{"formula": "monoclinic Ta₁₁OsSi₂₄", "sg": "C2", "xc": "r²SCAN", "V/N [A^3/atom]": 14.2}
{"formula": "alpha-zinc diphosphide", "sg": "P4₃2₁2", "measured": "volume = 19.82 Å³/atom (diffraction)", "xc": "r²SCAN+rVV10", "V/N [A^3/atom]": 19.4}
{"formula": "AuIn31Sb32", "sg": "P-43m", "xc": "r²SCAN+rVV10", "V/N [A^3/atom]": 34.5}
{"formula": "monoclinic Cu₂CdGeSe₂S₂", "sg": "C2", "xc": "r²SCAN", "V/N [A^3/atom]": 21.3}